K-phase YSiO2N (C2/c): calculated and measured properties

Volume: calculated: r2SCAN meta-GGA 12.99 Å³/atom | expt.: 12.93 Å³/atom (296 K, diffraction)